Crystal; Symmetry; Case; Theory; Formation energy per atom [eV atom⁻¹]; experiment
hexagonal La5Bi3Br; P63/mcm, No. 193; -; r2SCAN meta-GGA; -1.28; -
orthorhombic BaSiO2(OH)2; Fdd2, No. 43; -; r2SCAN meta-GGA; -2.41; -
tetragonal TlBi2O4Cl; P4/mmm, No. 123; -; HSE06 hybrid DFT; -1.00; -
Th2Au; I4/mcm; -; r2SCAN meta-GGA; -0.46; -
rhombohedral KWF7; R3, No. 146; -; r2SCAN+U; -2.91; -
cubic Cs2CeF6; Fm-3m, No. 225; -; DFT (PBE); -3.33; -
tetragonal PaOCl3; P42/mnm, No. 136; -; r2SCAN+rVV10; -2.64; -
HfTaTe; P4/nmm; -; DFT (PBE); -0.44; -
monoclinic SrRhH7; C2, No. 5; -; r2SCAN meta-GGA; -0.34; -
hexagonal CaLu3Ni2Ge6; P6/mmm, No. 191; -; r2SCAN meta-GGA; -0.69; -
CdTe; Fm-3m; -; DFT (PBE); -0.37; CdTe (F-43m): formation enthalpy -102 kJ/mol (293 K)
KScBr4; P2/c; -; r2SCAN meta-GGA; -1.96; -
Li3MgB2C2; P3m1; -; r2SCAN meta-GGA; -0.30; -
LuFeH3; Cmcm; -; DFT (PBE); -0.38; -
orthorhombic RbAgGe2S5; P2221, No. 17; -; r2SCAN meta-GGA; -0.58; -
Cu3Zn(OH)6Cl2; R-3m; -; r2SCAN+rVV10; -1.06; -
Nd2O2S; P-3m1; -; r2SCAN meta-GGA; -3.39; formation enthalpy -1734 kJ/mol (powder, average of compiled experimental values)
orthorhombic Zn2Al3As3Te2; Imm2, No. 44; -; r2SCANh; -0.61; -
CaTiN2; I-42d; -; HSEsol; -1.51; -
monoclinic AgF3; C2/c, No. 15; non-spin-polarized; r2SCAN meta-GGA; -1.16; -
BeSbF5; P-1; -; r2SCAN+rVV10; -2.91; -
K3BiF6; R3; -; HSE06 hybrid DFT; -2.72; -
tetragonal Ag(BF4)F; P4/n, No. 85; -; DFT (PBE); -2.12; -
Ba5Zn2ON4; I4/mmm; -; r2SCAN meta-GGA; -0.96; -
YIr4B4; P42/nmc; no spin; r2SCAN meta-GGA; -0.55; -
monoclinic Cs2Ni(PO4)(OH); P21/m, No. 11; -; r2SCAN meta-GGA; -1.91; -
hexagonal AgC; P-6m2, No. 187; -; r2SCAN meta-GGA; 0.92; Ag2C2 (phase not stated): formation enthalpy 84.5 kcal/mol (298 K)
rhombohedral Li3AuC4; R-3m, No. 166; -; r2SCAN meta-GGA; 0.13; -
orthorhombic POBrF2; Pnma, No. 62; -; r2SCAN+rVV10; -2.05; -
La2SnTe3; P-4m2; -; r2SCAN meta-GGA; -1.51; -
triclinic (C2H3N3)2(I2); P-1, No. 2; -; r2SCAN+D4; 0.03; -
rhombohedral CaLu2Te4; R-3m, No. 166; -; DFT (PBE); -1.37; -